CuO [P42/mmc]
functional: GGA-PBEsol
density of states within about 0.2 eV of the Fermi level: 0.543 states/eV per atom
mean Fermi velocity: 3.077 10⁵ m/s
shear modulus (Hill average): 22.33 GPa
Young's modulus (Hill average): 64.13 GPa
elastic constant C11: 222.2 GPa
elastic constant C12: 91.91 GPa
experimental value: CuO (C2/c): shear modulus 47 GPa (polycrystal, measured elastic data extrapolated to full density), Young's modulus 125 GPa (polycrystal, measured elastic data extrapolated to full density)

pyrite-type silica, at p = 6 GPa
functional: WC
calculated smallest direct gap: 4.764 eV
experimental value: SiO2 (P42/mnm) at ambient pressure: optical gap 8.75 eV (single crystal, 290 K, optical absorption threshold)

cubic intermetallic IrCuAl2 [Fm-3m]
functional: vdW-DF3-opt2
calculated band gap: 0.00 eV

rhombohedral palladium platinum antimonide PdPt2Sb2 [R-3m]
functional: AM05
bulk modulus: 138 GPa

rhombohedral RaSrSTe [R3m]
functional: optPBE-vdW
remark: without LO-TO splitting
highest zone-center phonon: 175 cm-1

BeCd4S2Se3 [R3m]
functional: GGA-PBEsol
elastic Debye temperature: 161.2 K

rhombohedral CsLaSeTe [R3m]
functional: PET-OMAD-S (machine-learned potential)
shear modulus (Hill average): 13.51 GPa
Young's modulus (Hill average): 35.08 GPa
elastic constant C11: 46.45 GPa
elastic constant C12: 19.45 GPa
elastic constant C13: 19.51 GPa
elastic constant C33: 51.68 GPa

tetragonal ordered CuIn0.5Al0.5Se2 [I-4], (001) biaxial strain, ε∥ = +1.5%, ε⊥ = 0
functional: DFT-LDA
energy relative to the unstrained cell: 4.433 meV/atom
mean in-plane stress, positive in tension: 2.236 GPa

rhombohedral tantalum molybdenum chromium oxide TaMo2CrO6 [R3]
functional: vdW-DF-cx
remark: doubtful
density of states within about 0.2 eV of the Fermi level: 0.360 states/eV per atom
spin polarisation near the Fermi level: -29.84 %
largest spin moment on one atom: 2.111 μB

monoclinic Rb6H4IBr [C2/m]
functional: GGA-PBEsol
bulk modulus: 11 GPa

monoclinic niobium sulfide Nb2S5 [C2/c]
functional: MACE-MPA-0 (machine-learned potential)
lowest optical phonon at the zone centre (negative if imaginary): -57.72 cm⁻¹

monoclinic OsTlOCl4 [C2/m]
functional: r2SCAN+rVV10
lowest optical phonon at the zone centre (negative if imaginary): 44.64 cm⁻¹

orthorhombic zinc cadmium telluride Zn2CdTe3 [Cmc2_1]
functional: GGA-PBEsol
remark: doubtful
static dielectric constant: 11.2

trigonal Ti3TeO5 [P31m]
functional: SCAN+rVV10
hole mass (harmonic mean over directions): 2.089 m_e

Ag2CoSnS4 [I-42m], +0.8% biaxial strain in the (100) plane
functional: r²SCAN
magnetic moment: 0.00 μB/atom

tetragonal beryllium mercury sulfide BeHg3S4 [I-42m]
functional: GGA-PBEsol
electron effective mass: 0.07 m_e

Ti3RhAl3Sn2 [P-62m]
functional: PET-OMat-S (machine-learned potential)
bulk modulus: 102 GPa

cubic Cd4SO3 [P-43m]
functional: GGA-PBEsol
bulk modulus: 91 GPa

Ti2AlN [P63/mmc], -0.5% biaxial strain in the (0001) plane
functional: optB86b-vdW
density of states within about 0.2 eV of the Fermi level: 0.469 states/eV per atom
energy relative to the unstrained cell: 0.769 meV/atom
mean in-plane stress, positive in tension: -1.697 GPa

rhombohedral silver indium selenide [R-3m], [1-100] axis strained uniaxially by -0.75%
functional: r²SCAN
density of states within about 0.2 eV of the Fermi level: 0.219 states/eV per atom
mean Fermi velocity: 3.481 10⁵ m/s
energy relative to the unstrained cell: 0.314 meV/atom
uniaxial stress, positive in tension: -0.593 GPa

monoclinic magnesium osmium oxide MgOsO4 [P2/c]
functional: GGA-PBEsol
calculated band gap: 0.00 eV

cubic magnesium platinum carbide Mg2Pt6C [Fm-3m]
functional: DFT-LDA
volume: 14.0 Å³/atom

tetragonal nickel germanide [P4/nmm], -1.5% (110) biaxial strain
functional: HISS
volume: 12.3 Å³/atom
experimental value: unstrained NiGe (Pnma): volume 13.40 Å³/atom (diffraction)

cubic intermetallic TaMnIrAl [F-43m], +1.5% strain along [111], no Poisson relaxation
functional: r2SCAN50
calculated smallest direct gap: 3.972 eV
energy relative to the unstrained cell: 4.960 meV/atom
uniaxial stress, positive in tension: 7.752 GPa